Simulation summary

As measured, unstrained HfO2 (monoclinic, P21/c) has a band gap of 5.7 eV. When t-HfO2 (+1% uniaxial deformation along [001]) is calculated with GW (G0W0@PBE), the computed E_gap is 6.2 eV.
When Cu5Co6Ru3 (P3m1, No. 156) is calculated with DFT-PBE, the total magnetic moment per atom is 0.5 μB/atom.
We ran PET-OMAD-S (machine-learned potential) on L10 NiCu (P4/mmm) (+3% biaxial strain in the (100) plane) and found that its average volume per atom is 11 Å³ per atom.
We ran DFT-PBEsol on ScBN2 (Cm, No. 8) and found that its a is 24.11 Å, its b is 2.807 Å, its c lattice constant is 4.470 Å, its calculated density is 3.684 g/cc, its mean distance to the closest neighbouring atom is 1.705 Å and its β (conventional cell) is 92.74 deg.
We ran WC on AlCuCo2 (P-6m2, No. 187) and found that its average volume per atom is 11 Å³ per atom.
When TiFeKF6 (Imma, No. 74) is calculated with PBE+U, the average volume per atom is 17 Å³ per atom.
When InTe (Fm-3m) is measured, the volume is 29.22 Å³/atom (diffraction). When InTe (I4/mcm, No. 140) is calculated with DFT-r2SCAN, the average volume per atom is 33 Å³ per atom.
We ran MACE-MPA-0 (machine-learned potential) on Ag2SiO3 (Cmcm, No. 63) and found that its formation energy per atom is -1.5 eV per atom.
We ran PET-OMAD-S (machine-learned potential) on Zn4ZrSb2As2 (P4/mmm) (+1.5% biaxial strain in the (001) plane) and found that its average volume per atom is 22 Å³ per atom.
When VNb3N4 (R-3m) (at 10 GPa) is calculated with DFT-PBEsol, the average volume per atom is 10 Å³ per atom.
We ran DFT-r2SCAN on In2SbAs (P-4m2) and found that its elastic constant C44 is 31.66 GPa, its ν (Hill average) is 0.289, its empirically estimated Vickers hardness is 3.655 GPa, its longitudinal sound velocity v_l (polycrystalline) is 3.829 km s⁻¹, its isotropic aggregate V_S is 2.085 km s⁻¹ and its Debye temperature (elastic) is 218.6 K.
We ran DFT-PBE on NbV4N5 (R-3m, No. 166) (remark: doubtful: it includes the strain energy of another functional's geometry) and found that its formation energy per atom is -0.9 eV per atom.
When Mo2WSi6 (C222, No. 21) is calculated with PET-MAD-S 1.6 (machine-learned potential), the B_0 is 187 GPa.
In the lab, FeNdO3 (Pnma) at ambient pressure shows an ordered moment of 4.57 μB (for Fe, 43 K, neutron powder diffraction). When FeNdO3 (Pm-3m, No. 221) (20 GPa) is calculated with DFT-r2SCAN (remark: not the ground state), the density of states within about 0.2 eV of the Fermi energy is 1.368 states/eV per atom, the spin polarization P close to the Fermi level is 66.46 % and the largest atomic spin magnetic moment is 2.939 Bohr magnetons.
When SnAgPtSb (Pmn21, No. 31) (at the lattice parameters of CoAgSnSb) is calculated with DFT-PBE, the density of states within about 0.2 eV of the Fermi energy is 0.449 states/eV per atom.
We ran SevenNet-0 (machine-learned potential) on VRuO4 (Cmmm, No. 65) (remark: doubtful: it relaxed to a cell whose proportions differ from the given one's by over 8%) and found that its lowest zone-centre optic mode frequency (negative when imaginary) is 74.72 cm-1.
We ran rev-vdW-DF2 on Sn2TiS4Se2 (P3m1, No. 156) ([1-100], [0001] shear strain component = +6.75%) (remark: doubtful: the gap is so narrow that the bands may be crossed or inverted) and found that its computed E_gap is 0.1 eV.
When TaHfSi2 (R-3m, No. 166) is calculated with DFT-r2SCAN, the formation energy per atom is -0.3 eV per atom.
When CuAl3 (Pm-3m, No. 221) is calculated with WC+SOC (remark: doubtful), the density of states within about 0.2 eV of the Fermi energy is 0.358 states/eV per atom and the mean Fermi speed is 12.14 10⁵ m/s.
We ran DFT-PBEsol on ordered Zr0.5Hf0.5N (P4/mmm, No. 123) and found that its formation energy per atom is -1.9 eV per atom.
When Bi2Tl (P6/mmm, No. 191) is calculated with DFT-r2SCAN, the lowest zone-centre optic mode frequency (negative when imaginary) is 32.36 cm-1.
When Sn2Co3Mn3 (P4mm, No. 99) (+2.25% uniaxial deformation along [100]) is calculated with DFT-PBE (remark: not the ground state), the total magnetic moment per atom is 1.4 μB/atom.
When AlZnCo (F-43m, No. 216) is calculated with DFT-PBE, the density of states within about 0.2 eV of the Fermi energy is 0.546 states/eV per atom, the mean Fermi speed is 5.592 10⁵ m/s, the G_VRH is 27.94 GPa, the VRH Young's modulus is 77.52 GPa, the elastic constant C11 is 163.3 GPa and the elastic constant C12 is 90.31 GPa.
When zinc blende AlP (under biaxial strain of +1% in the (001) plane) is calculated with PET-OMat-S (machine-learned potential), the elastic strain energy is 1.592 meV/atom and the average of the two in-plane principal stresses (tension taken as positive) is 1.223 GPa.